Computed values

When GaS (P63/mmc) is measured, the volume is 21.57 Å³/atom (diffraction). β-GaS was studied in HSE06+D3, where its average volume per atom equals 22.0 Å3/atom.
Within PET-MAD-S 1.6 (machine-learned potential), Y2Pt6B (yttrium platinum boride) (#225) (on the lattice of Sc2Pt6B) is found to have a bulk modulus B of 236 GPa.
Within vdW-DF-C09, BiRh2AsS2 (#4) is found to have a harmonic average of the effective mass of holes over crystal directions of 0.373 mₑ.
Within Tersoff (force field), 51R-SiC (#160) (+3.6% uniaxial strain along [0001]) is found to have a strain energy of 21.55 meV per atom and a stress along the uniaxial loading direction (positive for tension) of 18.59 GPa.
Within evGW0@r2SCAN, a two-dimensional crystal of ScGeBiTe4 (remark: doubtful: the step to a band edge, which was taken from another method's bands, may not hold here) is found to have a theoretical lowest direct bandgap of 1.547 eV.
Within GGA-PBEsol, CuTl2Cl2Br2 (#139) (-1% biaxial strain in the (110) plane) is found to have an electronic density of states near the Fermi level (within about 0.2 eV) of 0.469 states/eV per atom, a strain energy of 1.129 meV per atom and an average in-plane stress (tensile positive) of -0.624 GPa.
LaTaO4 (lanthanum tantalum oxide) (#115) was studied in PBE0@PBE, where its theoretical bandgap energy equals 4.64 eV.
When C4H5N3O2 (P1) is measured, the volume is 9.69 Å³/atom (105 K, diffraction). C4H5N3O2 (P1) was studied in PET-MAD-S 1.6+D3(BJ) (machine-learned potential), where its average volume per atom equals 9.4 Å3/atom.
Within BEEF-vdW, the Hf-Re-Pt compound Hf2RePt (#123) is found to have an average volume per atom of 18.0 Å3/atom.
Ti2TlN (titanium thallium nitride) (#160) was studied in MACE-MPA-0 (machine-learned potential) (remark: without LO-TO splitting), where its maximum zone-center phonon frequency (no LO-TO splitting) equals 535 1/cm.
Within BEEF-vdW, Ca2AlNbO6 (calcium aluminum niobium oxide) (#225) (remark: doubtful) is found to have a harmonic average of the effective mass of holes over crystal directions of 1.217 mₑ.
Ba3IrO6 (barium iridium oxide) (#12) (+1.2% biaxial strain in the (010) plane) was studied in MACE-MPA-0 (machine-learned potential), where its average volume per atom equals 17.8 Å3/atom.